DFT results

compound & space group & theory & cell volume per atom [Å³/atom] & measured \\
\hline
CsCl-type ScRh & - & BEEF-vdW & 17.0 & volume = 16.45 Å³/atom (diffraction) \\
CuNb3O8 & P21/c & vdW-DF3-opt2 & 11.6 & volume = 11.67 Å³/atom (diffraction) \\
MnGa4 & Im-3m & revTPSS & 16.9 & - \\
full-Heusler Ni₂TiSn & - & PET-OMat (a learned potential that was trained on PBE), at its own relaxed structure and not DFT's & 14.3 & volume = 14.11 Å³/atom (diffraction) \\
half-Heusler HfCoSb & - & rVV10 & 19.0 & - \\
lead metasilicate & P2/c, monoclinic & DFT-r2SCAN & 14.9 & volume = 14.93 Å³/atom (diffraction) \\
FeB-type lanthanum monosilicide & - & r2SCAN0 & 25.8 & volume = 25.16 Å³/atom (diffraction) \\
beta-gallium oxide & C2/m, monoclinic & revPBE & 11.2 & volume = 10.44 Å³/atom (273 K, diffraction) \\
clathrate-I Ba₄Au₃Ge₂₀ & - & HSEsol & 22.9 & volume = 23.32 Å³/atom (diffraction) \\
2H-tungsten diselenide & - & r2SCAN+D4 & 20.8 & volume = 20.15 Å³/atom (diffraction) \\
Na2Ti6O13 & C2/m & DFT-PBEsol & 12.1 & volume = 12.20 Å³/atom (diffraction) \\
β-ruthenium tetraphosphide & - & BLYP & 16.7 & volume = 15.44 Å³/atom (diffraction) \\
alpha-silver gallium oxide & R3̄m, rhombohedral & HSE06+D3 & 11.7 & AgGaO2 (Pna21): volume = 13.59 Å³/atom (293 K, diffraction) \\
fluorite-type lutetium dihydride & Fm3̄m, cubic & vdW-DF-cx & 10.2 & volume = 10.62 Å³/atom (diffraction) \\
chalcopyrite AgFeSe₂ & I4̄2d, tetragonal & LAK & 25.8 & - \\
antifluorite potassium selenide & - & B3LYP & 39.3 & volume = 37.69 Å³/atom (diffraction) \\
Co₂Al₅ & P6₃/mmc, hexagonal & optB88-vdW & 13.8 & volume = 13.67 Å³/atom (diffraction) \\
indium(III) chloride & C2/m, monoclinic & DFT-PBEsol & 28.7 & - \\
rock-salt potassium fluoride & - & PBE0 & 19.3 & volume = 19.11 Å³/atom (diffraction) \\
cubic zirconia & Fm3̄m, cubic & vdW-DF2 & 11.7 & volume = 10.99 Å³/atom (diffraction) \\
n = 2 Ruddlesden–Popper Sr₃Ti₂O₇ & - & r2SCAN+D4 & 12.8 & volume = 12.92 Å³/atom (diffraction) \\
CsCl-type ZrRu & - & DFT-HSE06 & 17.1 & volume = 17.21 Å³/atom (diffraction) \\
Ba₂CuTeO₆ & C2/m, monoclinic & HSEsol & 13.7 & Ba2CuTeO6 (I4/m): volume = 13.50 Å³/atom (diffraction) \\
LaAu2Ge2 & I4/mmm & optB88-vdW & 21.4 & - \\
cubic perovskite barium zirconate & - & r2SCAN+D4 & 14.8 & volume = 14.73 Å³/atom (diffraction) \\
Heusler Co₂FeGe & Fm3̄m, cubic & LAK & 12.2 & - \\
γ-copper(I) iodide & F4̄3m, cubic & PBE0 & 28.2 & volume = 29.08 Å³/atom (diffraction) \\
beta-germanium disulfide & P2₁/c, monoclinic & DFT-r2SCAN & 28.0 & volume = 25.78 Å³/atom (diffraction) \\
aluminum antimonide & - & vdW-DF2 & 32.0 & volume = 28.86 Å³/atom (diffraction) \\
titanium dibromide & P3̄m1, trigonal & vdW-DF3-opt2 & 23.9 & - \\
CsErZnSe₃ & Cmcm, orthorhombic & DFT-PBE & 30.9 & volume = 29.45 Å³/atom (153 K, diffraction) \\
zirconium germanate & I4₁/a, tetragonal & r2SCANh & 10.4 & volume = 10.41 Å³/atom (diffraction) \\